| Compound | Space group | System | expt. | Functional | Remark | Result |
|---|---|---|---|---|---|---|
| cubic Hf₄Co₇Ge₆ | No. 229 | biaxial ε∥ = +1.5%, (110) plane | - | DFT (PBE) | doubtful | εzz (z normal to the (110) plane) -0.904 % |
| rhombohedral LuAl₂GaO₆ | No. 146 | - | - | DFT (PBE) | - | V/N 10.2 Å³ per atom |
| AgBP₂S₆ | - | two-dimensional (2D) nanosheet, in-plane strain: -0.75%, biaxial | - | MACE-MPA-0 (machine-learned potential) | without LO-TO splitting | top zone-centre optical mode 632 cm⁻¹ |
| monoclinic SbPO₅ | No. 15 | [010], [100] shear strain component = +2.4% | - | DFT (LDA) | doubtful | harmonic mean of the directional hole effective masses 2.710 mₑ |
| NaSb3O9 | P6/mmm | - | - | PET-OMAD-S (machine-learned potential) | - | lowest zone-center optical phonon frequency (negative if imaginary) 74.58 cm⁻¹ |
| orthorhombic TaW₃Si₃Ge | No. 25 | biaxial ε∥ = -2.4%, (100) plane | - | DFT (r2SCAN) | - | density of states within about 0.2 eV of the Fermi energy 0.512 states/eV per atom |
| delta2-MoN | - | - | - | DFT (PBE) | - | density of states within about 0.2 eV of the Fermi energy 0.483 states/eV per atom |
| 2H-MoTe2 | P63/mmc | at 0.5 GPa | MoTe2 (2H (α), P63/mmc) at ambient pressure: density 7.8 g/cm³; MoTe2 (trigonal prismatic coordination, P63/mmc) at ambient pressure: a = 3.517 Å | rev-vdW-DF2 | - | lattice parameter a 3.526 angstrom; c 13.95 angstrom; ρ 7.769 g/cm^3; average distance from each atom to its closest neighbor 2.728 angstrom; shortest center-to-vertex distance in the Te coordination polyhedron 2.728 angstrom; first-shell Te bond distance (max.) 2.728 angstrom |
| α-LiGaO₂ | - | uniaxial strain ε = +2.4% along [112̄0] | - | PBEsol+D3(BJ) | - | conduction-band effective mass 0.39 mₑ |
| ThGa12 | Fm-3m | - | - | AM05 | - | density of states within about 0.4 eV of the Fermi energy 0.374 states/eV per atom |
| trigonal GaAl₂Sb₃ | No. 156 | at 3 GPa | - | DFT (PBEsol) | - | volume change -4.895 % |
| zinc-blende InSb | - | - | - | DFT (LDA) | doubtful: it includes the strain energy of another functional's geometry | relative energy vs. the wurtzite polymorph -12.54 meV atom⁻¹ |
| SrCa2F6 | I4/mmm | - | - | DFT (PBEsol) | - | direction-averaged optical dielectric constant 2.274; isotropically averaged refractive index n(λ → ∞) 1.508; birefringence (ne − no) 0.002 |
| orthorhombic SiO₂ | No. 40 | biaxial ε∥ = -2%, (100) plane | - | MACE-MPA-0 (machine-learned potential) | - | E(ε) − E(0) 2.460 meV atom⁻¹; mean in-plane stress σ∥ (positive = tensile) -1.287 GPa |
| GeSi3O8 | Immm | at 2 GPa | - | PBE0@PBE | - | calculated direct band gap 6.757 eV |
| wurtzite InN | - | biaxial ε∥ = -1.5%, (0001) plane | InN (F-43m): highest zone-centre phonon 457 cm⁻¹ (film, Raman scattering) | DFT (PBE) | without LO-TO splitting | top zone-centre optical mode 555 cm⁻¹ |